* ZnAlSiN3 in P21: HSE computed smallest direct gap 5.13 eV
* VAg<sub>3</sub>O<sub>4</sub> in P-43n: HSE computed smallest direct gap 2.30 eV, computed band gap including spin-orbit coupling 2.07 eV
* Tc<sub>2</sub>Li<sub>3</sub>O<sub>8</sub>F in Pnma: HSE computed smallest direct gap 4.62 eV
* InRbTeSe in Fmmm: r2SCAN+rVV10 computed smallest direct gap 2.10 eV
* ScCl<sub>3</sub> in P6<sub>3</sub>/mmc: HSE computed smallest direct gap 4.17 eV
* johachidolite (AlCaB<sub>3</sub>O<sub>7</sub>): HSE computed smallest direct gap 7.28 eV, ρ<sub>calc</sub> 3.46 g/cc, signed distance to the hull of all other phases (positive above) 6 meV/atom; vs measured: density = 3.44 g/cm³ (johachidolite, calculated from X-ray cell)
* CdMg<sub>4</sub>S<sub>5</sub> in C2/m: HSE computed smallest direct gap 3.21 eV, computed band gap including spin-orbit coupling 3.02 eV
* Re<sub>2</sub>Ta<sub>2</sub>CrO<sub>15</sub> in P-1: HSE computed smallest direct gap 2.45 eV
* perovskite HfCaO<sub>3</sub>: HSE computed smallest direct gap 6.15 eV, computed band gap including spin-orbit coupling 6.09 eV, ρ<sub>calc</sub> 6.96 g/cc, signed distance to the hull of all other phases (positive above) -34 meV/atom
* CuAlF6 in P21/c: HSE computed smallest direct gap 3.94 eV
* V<sub>4</sub>Ba<sub>3</sub>O<sub>13</sub> in C2/c: HSE computed smallest direct gap 4.62 eV
* AlBiO<sub>3</sub> in I4/m: HSE computed smallest direct gap 3.44 eV
* Al<sub>2</sub>BeSiN<sub>4</sub> in I-42m: HSE computed smallest direct gap 4.69 eV, ρ<sub>calc</sub> 3.26 g/cc, signed distance to the hull of all other phases (positive above) 53 meV/atom
* Ta<sub>2</sub>ZnBa<sub>3</sub>O<sub>9</sub> in P-3m1: r²SCAN computed smallest direct gap 4.17 eV
* In<sub>2</sub>CdGeN<sub>4</sub> in I-42m: HSE computed smallest direct gap 1.19 eV, computed band gap including spin-orbit coupling 1.19 eV
* Al<sub>2</sub>BeLi<sub>2</sub>Cs<sub>2</sub>As<sub>4</sub> in Ibam: HSE computed smallest direct gap 1.00 eV, computed band gap including spin-orbit coupling 0.70 eV
* Al<sub>2</sub>ZnAs<sub>2</sub>Te in Pmn2<sub>1</sub>: HSE computed smallest direct gap 2.00 eV
* rhombohedral BaCN<sub>2</sub>, NM calculation: r²SCAN computed smallest direct gap 2.58 eV
* MgK<sub>2</sub>Te<sub>2</sub> in Ibam: HSE computed smallest direct gap 3.41 eV, computed band gap including spin-orbit coupling 3.16 eV
* Cs2Mg25H52 in C2/m: HSE computed smallest direct gap 4.08 eV
* SrCe2O4 in I-42d: HSE computed smallest direct gap 3.55 eV, computed band gap including spin-orbit coupling 3.48 eV
* Au<sub>3</sub>Lu<sub>3</sub>Sb<sub>4</sub> in I-43d: HSE computed smallest direct gap 1.18 eV
* Ga<sub>2</sub>LiNaTe<sub>4</sub> in I-4: HSE computed smallest direct gap 2.49 eV, computed band gap including spin-orbit coupling 2.23 eV
* GaMgLuCaLi<sub>2</sub>N<sub>4</sub> in P2<sub>1</sub>/m: HSE computed smallest direct gap 3.14 eV, computed band gap including spin-orbit coupling 3.13 eV
* Fe<sub>11</sub>O<sub>17</sub> in C2/c: r2SCAN+U computed smallest direct gap 0.51 eV
* TaKSi<sub>2</sub>O<sub>7</sub> in P4/mbm: HSE computed smallest direct gap 5.33 eV, computed band gap including spin-orbit coupling 5.19 eV
* MoZnTeO<sub>6</sub> in P2<sub>1</sub>2<sub>1</sub>2: HSE computed smallest direct gap 4.34 eV, computed band gap including spin-orbit coupling 4.18 eV
* ScZr2Ir3SnTe2 in Cm: HSE computed smallest direct gap 1.24 eV
* HfGe<sub>2</sub>O<sub>6</sub> in C2/c: HSE computed smallest direct gap 5.96 eV
* Sr<sub>3</sub>B<sub>2</sub>O<sub>6</sub> in R-3c: HSE computed smallest direct gap 6.22 eV, ρ<sub>calc</sub> 4.22 g/cc, signed distance to the hull of all other phases (positive above) -72 meV/atom
* InBa<sub>2</sub>SbSe<sub>5</sub> in Cmc2<sub>1</sub>: HSE computed smallest direct gap 2.03 eV, computed band gap including spin-orbit coupling 1.46 eV; vs measured: band gap = 1.92 eV (powder)
* NiSnO3 in R3c: HSE computed smallest direct gap 3.11 eV, ρ<sub>calc</sub> 6.83 g/cc, signed distance to the hull of all other phases (positive above) 19 meV/atom